Calculated properties

Fe5Si in P-3m1, (10-14) surface by r2SCAN => γ_surf 2.51 J m⁻²
MgO in Pm-3m by PBE0 => computed energy gap 4.97 eV; vs lab value: MgO (Fm-3m): band gap 7.8 eV
Ba3Hf2O7 in I4/mmm, temperature: 300, grain: 20, mass of: Hf, mass: 91.2 by Boltzmann equation in r²SCAN, with Hf's mass set to 91.2 => orientationally averaged lattice thermal conductivity κ_lat with boundary scattering in 20 nm grains and the mass of one element changed (r²SCAN-BTE, T = 300 K) 2.46 W/(m·K)
Cd3BeS4 in P-43m by r2SCAN => density 4.45 g/cc, energy above the lowest-energy combination of other phases 51 meV atom⁻¹, cohesive energy 3.21 eV per atom